{"compound": "Ca2Co3Pt", "space_group": "R-3m", "method": "LDA", "computed energy gap [eV]": 0.00}
{"compound": "BaLaS2F", "space_group": "P4/nmm", "system": "+1% biaxial strain in the (100) plane, other dimensions held", "method": "HSE06", "remark": "without LO-TO splitting", "highest phonon wavenumber at q = 0 (without LO–TO splitting) [1/cm]": 370}
{"compound": "HfSnPtS6", "space_group": "P3m1", "method": "HSE06", "remark": "doubtful: it includes the strain energy of another functional's geometry", "formation energy [eV atom⁻¹]": -0.87}
{"compound": "ZrAuCd2", "space_group": "P4/mmm", "method": "r2SCAN", "ρ [g/cc]": 10.54, "average nearest-neighbor distance ⟨dNN⟩ [Å]": 2.967, "length of lattice vector a [Å]": 4.196, "lattice constant c [Å]": 4.590, "avg. NN distance at the Cd site (12 neighbors) [Å]": 3.062}
{"compound": "LaPO4 (lanthanum phosphate)", "space_group": "I41/a", "method": "r2SCAN+D3(BJ)-ATM", "remark": "without LO-TO splitting", "highest phonon wavenumber at q = 0 (without LO–TO splitting) [1/cm]": 1015, "experiment": "LaPO4 (P21/c): highest zone-centre phonon = 1092 cm⁻¹ (powder, 295 K, infrared absorption)"}
{"compound": "Cr3Cu2", "space_group": "I4/mmm", "system": "at a pressure of 4 GPa", "method": "r2SCAN+rVV10", "remark": "doubtful", "net spin moment [Bohr magnetons per atom]": 0.66}
{"compound": "MgHfZnGa", "space_group": "Pmmm", "system": "(010) biaxial strain, ε = +1.5%", "method": "r2SCAN+SOC", "V/N [A^3/atom]": 17.6}
{"compound": "Sc2Zr2CoNiZn2", "space_group": "I4mm", "system": "at 8 GPa", "method": "r2SCAN+SOC", "V/N [A^3/atom]": 16.0}
{"compound": "ZnTe", "space_group": "F-43m", "system": "-1% biaxial strain in the (001) plane", "method": "mBEEF", "V/N [A^3/atom]": 28.8, "experiment": "unstrained ZnTe (F-43m): volume = 28.08 Å³/atom (diffraction)"}
{"compound": "W2Nb2GeSi7", "space_group": "P4mm", "method": "PET-MAD-S 1.6 (machine-learned potential)", "isotropic shear modulus μ (Hill approximation) [GPa]": 159.6, "Hill-averaged Young's modulus [GPa]": 367.5, "second-order elastic constant C11 [GPa]": 319.1, "second-order elastic constant C12 [GPa]": 95.13, "second-order elastic constant C13 [GPa]": 81.82, "second-order elastic constant C33 [GPa]": 434.1}
{"compound": "beta-gallium oxide", "space_group": "C2/m", "method": "HSE06", "V/N [A^3/atom]": 10.5, "experiment": "volume = 10.44 Å³/atom (273 K, diffraction)"}
{"compound": "kappa-Co3AlC", "method": "PBEsol", "computed energy gap [eV]": 0.00}